{"formula": "Co3Ru", "sg": "P63/mmc", "xc": "DFT-PBEsol", "mean atomic volume [Å3/atom]": 10.9}
{"formula": "monoclinic NbAs2 (100) surface", "sg": "C2/m", "case": "slab thickness = 8.1 Å", "xc": "DFT-PBEsol", "mean density of states in a window of roughly ±0.2 eV centred on E_F [states/eV per atom]": 0.459}
{"formula": "cubic Fe (001) surface", "sg": "Fm-3m", "case": "slab thickness = 10.2 Å", "measured": "Fe (α (bcc), Im-3m): mean surface energy 2.2 J/m²", "xc": "MACE-MPA-0 (machine-learned potential)", "γ_surf [J m⁻²]": 2.26}
{"formula": "PtCo2Si6", "sg": "Immm", "case": "(001) surface, 11.5 Å film", "xc": "vdW-DF-cx", "mean density of states in a window of roughly ±0.2 eV centred on E_F [states/eV per atom]": 0.458}
{"formula": "orthorhombic NiSi (110) surface", "sg": "Pmmn", "case": "slab thickness = 11.0 Å", "measured": "NiSi (Pnma): work function 4.82 eV", "xc": "DFT-PBEsol", "work function Φ [eV]": 4.84}
{"formula": "hexagonal CdS (11-20) surface", "sg": "P6_3/mmc", "case": "slab thickness = 3.8 Å", "measured": "CdS (P63mc): ionisation energy 7.21 eV", "xc": "vdW-DF-cx", "E_vac − E_VBM [eV]": 6.42}
{"formula": "tetragonal Sc2AlN3", "sg": "I4/mmm", "case": "neutral missing N atom (next to 4 Al and 2 Sc), 30-atom cell, chemical potentials of the pure elements", "xc": "DFT (LDA)", "remark": "doubtful: it includes the strain energy of another functional's geometry", "formation energy [eV]": 3.20}
{"formula": "hexagonal MoIr", "sg": "P-6m2", "case": "neutral Ir antisite on the Mo site, 36-atom host supercell, Mo-rich regime", "xc": "MACE-MPA-0 (machine-learned potential)", "formation energy [eV]": 0.22}
{"formula": "WMoSi4", "case": "(010) slab, t_film ≈ 8 Å, surface ∥ parent {001}_tet, As replacing the outermost Si", "xc": "RPBE", "remark": "doubtful", "work function Φ [eV]": 4.67}
{"formula": "AlAs", "case": "(10-10) slab, around 14 angstroms thick, outermost arsenic swapped out for antimony", "xc": "HSE06@PBE", "calculated minimum direct energy gap [eV]": 1.464}
{"formula": "trigonal Si3C2Sn", "sg": "P3m1", "xc": "SevenNet-0 (machine-learned potential)", "Hill-averaged shear modulus G_H [GPa]": 32.89, "E_VRH [GPa]": 85.39, "c11 [GPa]": 94.95, "c12 [GPa]": 38.23, "c13 [GPa]": 53.30, "c33 [GPa]": 200.7}
{"formula": "NaAgBi2O6", "sg": "R3", "xc": "PW91", "K_0 [GPa]": 71}
{"formula": "monoclinic HfTiS2Se2", "sg": "Pm", "case": "2D sheet, 1L nanosheet", "xc": "PBE+D3(BJ)", "mean nearest-neighbour (NN) spacing [Å]": 2.499, "separation of the outermost nuclei along the surface normal [Å]": 3.060, "cell parameter a [Å]": 3.561, "lattice parameter b [Å]": 6.161}
{"formula": "rhombohedral LiAlS2", "sg": "R3m", "case": "Mg dopant on an Al site, sublattice concentration 1/7", "xc": "PW91", "remark": "doubtful: the moment doesn't fit the electron count, so bands are partly filled on this k-mesh", "total spin moment per cell [Bohr magnetons]": 0.590, "highest spin magnetic moment among all atomic sites [Bohr magnetons]": 0.109}
{"formula": "monoclinic In3AlGaAs5 (010) surface", "sg": "Cm", "case": "slab thickness = 6.3 Å", "xc": "PBE0@PBE", "calculated minimum direct energy gap [eV]": 1.713}
{"formula": "SnGe2SiO8", "sg": "Pm", "xc": "r2SCAN+rVV10", "direction-averaged hole mass m_h (harmonic mean) [m0]": 1.358}
{"formula": "tetragonal BaSrTi2O6", "sg": "I4mm", "case": "N dopant on an O site (6-fold site), sublattice concentration 1/18", "xc": "DFT-PBEsol", "total spin moment per cell [Bohr magnetons]": 1, "highest spin magnetic moment among all atomic sites [Bohr magnetons]": 0.517}
{"formula": "trigonal MgZn3O4", "sg": "P3m1", "case": "neutral missing Mg atom (site 2 of 2), 48-atom cell, chemical potentials of the pure elements", "xc": "DFT-PBEsol", "formation energy [eV]": 8.49}
{"formula": "hexagonal MgBC", "sg": "P-6m2", "case": "neutral missing B atom, 36-atom host supercell", "xc": "DFT-PBEsol", "mean density of states in a window of roughly ±0.4 eV centred on E_F [states/eV per atom]": 0.142}
{"formula": "B1 PbS", "case": "neutral missing S atom, 32-atom host supercell, Pb-rich regime", "xc": "MACE-MPA-0 (machine-learned potential)", "formation energy [eV]": 1.00}
{"formula": "PtNiSi2", "sg": "Pmn21", "case": "(010) surface, 16.2 Å film", "xc": "DFT-PBEsol", "density of states at the Fermi level [states/eV per atom]": 0.437}
{"formula": "wurtzite CdSe", "measured": "formation enthalpy -142.3 kJ/mol (α, 298.15 K, third law evaluation, transpiration vapour pressure)", "xc": "PET-MAD-S 1.6 (machine-learned potential)", "formation enthalpy [eV per atom]": -0.76}
{"formula": "stishovite (SiO2)", "sg": "P4_2/mnm", "case": "(001) face, slab thickness = 8.1 Å", "measured": "SiO2 (phase not stated): mean surface energy 0.287 J/m² (surface free energy in vacuo)", "xc": "non-SCC DFTB (tight binding)", "remark": "doubtful: the cell isn't fully relaxed", "γ_surf [J m⁻²]": 2.24}
{"formula": "MnB2", "sg": "P6/mmm", "measured": "ordered moment 2.6 μB (powder, for Mn, neutron diffraction)", "xc": "DFT-PBEsol", "mean density of states in a window of roughly ±0.4 eV centred on E_F [states/eV per atom]": 0.268, "highest spin magnetic moment among all atomic sites [Bohr magnetons]": 2.179}